DFT results

Formula  Space group  Case  Method  Remark  V/N [A^3/atom]  experiment
Pt₃Mo₅  Cmmm, orthorhombic  -  BEEF-vdW  -  15.6  -
HfSeTe  P3m1, trigonal  at 6 GPa  r2SCAN+D3(BJ)-ATM+SOC  -  24.5  -
orthorhombic SiS2  Ibam  -  LDA  -  22.5  volume 24.65 Å³/atom (diffraction)
ZnCd₄S₅  I4̄m2, tetragonal  -  Stillinger-Weber (force field)  -  23.7  -
Pb5S2Se3  I4/mmm  -  rev-vdW-DF2  -  29.4  -
IrN2  P21/c  -1.2% uniaxial strain along [010]  SevenNet-l3i5 (machine-learned potential)  -  9.3  -
Pt₂CaBP  I4mm, tetragonal  -  r²SCAN  -  14.8  -
Au₄Ca₄AsP₃  Imm2, orthorhombic  -  r²SCAN  -  21.2  -
Sc2AlF9  P-3m1  -  LDA  -  14.1  -
Ta5Cr  P4/mmm  -  MS-PBEl  -  16.7  -
NiCuYB₂C  I4̄m2, tetragonal  -  SevenNet-l3i5 (machine-learned potential)  -  11.2  -
HgTiHf  P4/nmm, tetragonal  -  r²SCAN  -  19.9  -
K2PbBr4  C2/m  -  optPBE-vdW  doubtful: it relaxed to a cell whose proportions differ from the given one's by over 8%  36.1  -
Cd₄MgS₂Te₃  R3m, rhombohedral  -  MACE-MPA-0 (machine-learned potential)  -  32.0  -
HfBe  Cmcm, orthorhombic  -  r²SCAN  -  15.6  -
Cs4TlI4Cl  I4  +1.6% uniaxial strain along [100]  LDA  -  48.1  -
Ir₃CuY₄  Im3̄m, cubic  -  PBEsol  -  19.5  -
ScGeS  P4/nmm, tetragonal  -  AM05+U  -  17.7  -
Zn₃CdS₄  R3m, rhombohedral  at 0.5 GPa  Stillinger-Weber (force field)  -  20.8  -
CuPtNb  P6̄m2, hexagonal  -  SCAN+rVV10  -  14.4  -
HfAg₂LiNaS₄  P4̄2m, tetragonal  -2% biaxial strain in the (001) plane  PET-OMat-S (machine-learned potential)  -  24.5  -
Cr₂V  I4/mmm, tetragonal  -  PET-OMAD-S (machine-learned potential)  -  11.6  -
Cr₇V  I4/mmm, tetragonal  -  HSE03  -  11.3  -
ScAlRu2  Fm-3m  -  vdW-DF3-opt2  -  14.7  -